Simulation summary

According to r2SCAN+rVV10, triclinic CdIn10SnTe12Se6 [P1] has a bulk modulus B_0 of 24 GPa.

According to r²SCAN, the (211) surface of YFe4Pt2 [P42/mnm] has a WF of 4.05 eV.

At the r2SCAN+rVV10 level, β-Ag2Te shows a G of 13 GPa and a modulus of elasticity of 36 GPa.

According to r²SCAN, monoclinic AgNb2O6 [P21/c] has a maximum magnetic moment on an individual atom of 0.47 Bohr magnetons, a saturation magnetic polarisation J_s of 0.00 T and a ferromagnetic stabilization energy relative to the lowest competing magnetic order of -6 meV per magnetic atom.

According to r²SCAN, rhombohedral AgCrSe2 [R3m] has a volume per atom of 21.2 Å³/atom. In the lab, it shows a volume of 20.66 Å³/atom (4 K, diffraction).

At the rev-vdW-DF2 level, Bi2Sb [R-3m] shows a volume per atom of 35.6 Å³/atom.

At the r²SCAN level, rhombohedral Nd2MgSiO6 [R-3] shows a G of 101 GPa and a modulus of elasticity of 257 GPa.

According to HSE, GdCuO2 [R-3m] has a maximum magnetic moment on an individual atom of 6.88 Bohr magnetons, a saturation magnetic polarisation J_s of 0.00 T and a ferromagnetic stabilization energy relative to the lowest competing magnetic order of -3 meV per magnetic atom.

According to HSE, tetragonal CuMg30AlO32 [P4/mmm] has a calculated band gap E_g of 3.57 eV.

At the r²SCAN level, the (001) surface of ScTiTaOs4Al [P4/mmm] shows a surface energy γ of 3.20 J m⁻².

According to r²SCAN, orthorhombic ThGeO [Pmmm] has a G of 41 GPa and a modulus of elasticity of 111 GPa.

According to r2SCAN+U+rVV10, hexagonal CaNi3O6 [P63/m] has a density of 4.48 g/cm^3 and an energy relative to competing phases of 27 meV/atom.

At the r²SCAN level, monoclinic Sc2GaAlO6 [P21/c] shows an E_f of -3.24 eV per atom.

According to r²SCAN, Ta5Ni21Pt5Te10 [I4] has a G of 42 GPa and a modulus of elasticity of 104 GPa.

At the HSE level, rhombohedral YInSe2 [R-3m] shows a calculated minimum direct band gap of 2.06 eV.

At the HSE level, hexagonal Be4CrN4 [P63mc] shows a calculated minimum direct band gap of 1.61 eV.